When ScAuSi (P-6m2) is measured, the volume is 17.42 Å³/atom (diffraction). ScAuSi (P6̄m2) was studied in DFT-r2SCAN, where its atomic volume equals 17.7 Å^3/atom.
KLi₅O₃ (P4/nmm) was studied in r²SCAN+rVV10, where its atomic volume equals 9.6 Å^3/atom.
Ge8H (R-3m) (no spin) was studied in DFT-r2SCAN, where its atomic volume equals 22.0 Å^3/atom.
Within DFT-r2SCAN, Sn₃Sb₂Se₆ (Pnma) is found to have an atomic volume of 28.7 Å^3/atom.
Within DFT-r2SCAN, PrNiAs₂ (I4̄m2) is found to have an atomic volume of 20.0 Å^3/atom.
CaPdSb (F4̄3m) was studied in DFT-r2SCAN, where its atomic volume equals 24.2 Å^3/atom.
ZnSc₂Al₂O₇ (R3m) was studied in DFT-r2SCAN, where its atomic volume equals 10.6 Å^3/atom.
Within DFT-r2SCAN, K₂MgF₄ (I4/mmm) is found to have an atomic volume of 14.7 Å^3/atom.
CsLu₂In₃ (I4/mmm) (no spin) was studied in DFT-PBE, where its atomic volume equals 37.9 Å^3/atom.
ScPSe (Pnma) was studied in r²SCAN+rVV10, where its atomic volume equals 18.2 Å^3/atom.
Experiment gives BaAgBi (P63/mmc) a volume of 32.17 Å³/atom (293 K, diffraction). BaAgBi (P63/mmc) was studied in DFT-PBE, where its atomic volume equals 34.1 Å^3/atom.
Within r²SCAN+rVV10, NaScTiO₄ (Pnma) is found to have an atomic volume of 11.0 Å^3/atom.
Ca₃Ag₂Si₄ (P6̄2m) was studied in DFT-r2SCAN, where its atomic volume equals 21.7 Å^3/atom.
Experimentally, MgRh6As4 (P-6m2) has a volume of 15.03 Å³/atom (diffraction). MgRh₆As₄ (P6̄m2) was studied in DFT-r2SCAN, where its atomic volume equals 15.2 Å^3/atom.
Within DFT-r2SCAN, OsIr (Pmma) is found to have an atomic volume of 14.1 Å^3/atom.
RaNi₁₂B₆ (Cmcm) was studied in DFT-r2SCAN, where its atomic volume equals 10.8 Å^3/atom.
SrPrAl₄ (F4̄3m) was studied in DFT-r2SCAN, where its atomic volume equals 22.4 Å^3/atom.
Within DFT-r2SCAN, SrPd₂As₂ (I4/mmm) is found to have an atomic volume of 19.9 Å^3/atom.
Experimentally, LaNi2Al3 (Cmcm) has a volume of 17.06 Å³/atom (diffraction). LaNi2Al3 (Cmcm) was studied in DFT-r2SCAN, where its atomic volume equals 16.8 Å^3/atom.
Within r²SCAN+rVV10, Rb2TeF6 (Fm-3m) is found to have an atomic volume of 18.5 Å^3/atom.
Within DFT-r2SCAN, LaLuAl₂O₆ (R3) is found to have an atomic volume of 10.5 Å^3/atom.
Within DFT-r2SCAN, pyrochlore Cd₂Sb₂O₇ is found to have an atomic volume of 12.4 Å^3/atom.
ThW₂O₈ (I4/m) was studied in rev-vdW-DF2, where its atomic volume equals 19.3 Å^3/atom.
Ca₄GeN₄ (P4̄3n) was studied in DFT-r2SCAN, where its atomic volume equals 14.6 Å^3/atom.